* SnZnO2 (P2_1/m, monoclinic): MACE-MPA-0 (machine-learned potential) (remark: doubtful: it includes the strain energy of another functional's geometry) ΔHf -1.32 eV atom⁻¹
* ordered AlP0.25As0.5Sb0.25 (Pm, monoclinic): DFT-r2SCAN mh* (harmonic average over directions) 0.370 m₀
* BiSnBr (P3m1, trigonal): DFT-HSE06 theoretical bandgap energy 0.00 eV
* wurtzite AlAs, biaxially strained by -3% in the (10-10) plane: SevenNet-l3i5+D3(BJ) (machine-learned potential) (remark: without LO-TO splitting) highest optical phonon frequency at Γ 379 cm⁻¹; vs expt.: unstrained AlAs (zinc blende, F-43m): highest zone-centre phonon = 363 cm⁻¹ (Raman)
* ordered In0.5Ga0.5Se (P3m1, trigonal), biaxially strained by -0.75% in the (0001) plane: HSE06@PBE theoretical Eg (direct) 1.349 eV
* InCu2ScO4 (C2/m, monoclinic), biaxially strained by -1.5% in the (010) plane: DFT-PBEsol distance from In to its farthest first-shell neighbor 2.164 Å, strain perpendicular to the (010) plane 1.487 %
* Ti2BaKO6 (P4/mmm, tetragonal): DFT (LDA) N(E) within ~0.2 eV of EF 0.494 states/eV per atom
* W2HfN3 (P-3m1, trigonal): LAK N(E) within ~0.4 eV of EF 0.492 states/eV per atom